With TASK, we obtain for WZ aluminum arsenide a hole mass (harmonic mean over directions) of 0.396 m_e.
Calculations on Hf2RhZn [P4/mmm] with DFT (r2SCAN) yield an energy of formation of -0.5 eV per atom.
Calculations on the neutral Ni vacancy in Al4NiRh2 [R-3m] (supercell size: 28 atoms) with DFT (PBEsol) yield a density of states within about 0.4 eV of the Fermi level of 0.324 states/eV per atom.
Calculations on nickel perrhenate [P-3m1] with HISS yield a hole mass (harmonic mean over directions) of 3.193 m_e and a largest spin moment on one atom of 1.783 μB.
With hybrid DFT (HSE06), we obtain for a K-for-Na substitution (site 4 of 4) in Ge2MgNa4Se6 [C2] (1 of 8 replaced) a calculated widest gap near the Fermi level of 2.775 eV and a calculated gap between filled and empty levels of 2.775 eV. As measured, undoped Ge2MgNa4Se6 (C2) has a band gap of 2.53 eV (UV-vis-NIR diffuse reflectance).
Calculations on a Ge-for-O substitution (site 1 of 3) in tantalum pentoxide [Cmmm] (1 of 20 replaced) with vdW-DF-cx yield a calculated widest gap near the Fermi level of 1.474 eV and a calculated gap between filled and empty levels of 0.000 eV. Measurements on Ta2O5 (phase not stated) find a band gap of 4.0 eV (n-type).
Calculations on B2Fe2Gd(1 0 0) surface [I4/mmm] (3.6 Å thin film) with PBEsol+SOC yield a surface energy of 2.4 J/m².
With PET-MAD-S 1.6 (machine-learned potential), we obtain for ordered PbSe0.75Te0.25(1 0 0) surface [Imm2] (6.2 Å thin film) a surface energy of 0.1 J/m².
With SevenNet-l3i5+D3(BJ) (machine-learned potential), we obtain for a Ti-for-Rh substitution in AcH6Rh [R-3m] (1 of 4 replaced) a substitution energy of 0.6 eV.
Calculations on a Cd-for-Na substitution (7-fold site) in Na2PdS2 [Cmc2_1] (1 of 12 replaced) with DFT-LDA yield a calculated widest gap near the Fermi level of 0.708 eV and a calculated gap between filled and empty levels of 0.000 eV.
With DFT (r2SCAN), we obtain for Bi2Ti(1 0 0) surface [Fddd] (7.2 Å thin film) a surface energy of 0.7 J/m².
Calculations on IrPdSnZn [I-4m2] with DFT (r2SCAN) yield an energy of formation of -0.3 eV per atom.
With DFT (r2SCAN), we obtain for a Pt-for-Ti substitution in cubic strontium titanate (1 of 8 replaced) a lattice constant a of 3.918 Å, a mean distance from the doped site to its 6 nearest neighbours of 1.989 Å and a change in volume per atom of 0.389 %.
With mBEEF, we obtain for a Nb-for-Ta substitution in Mo2TaTi [P4/mmm] (1 of 8 replaced) a density of states within about 0.4 eV of the Fermi level of 1.181 states/eV per atom.
With DFT (r2SCAN), we obtain for ordered Sn0.8Ge0.2Te(11-20) surface [R-3m] (6.6 Å thin film) (remark: doubtful: it includes the strain energy of another functional's geometry) a surface energy of 0.4 J/m².
With DFT (PBEsol), we obtain for the neutral Ti vacancy in Si3Ti2 [P6_3/mmc] (supercell size: 40 atoms) a density of states within about 0.4 eV of the Fermi level of 0.565 states/eV per atom.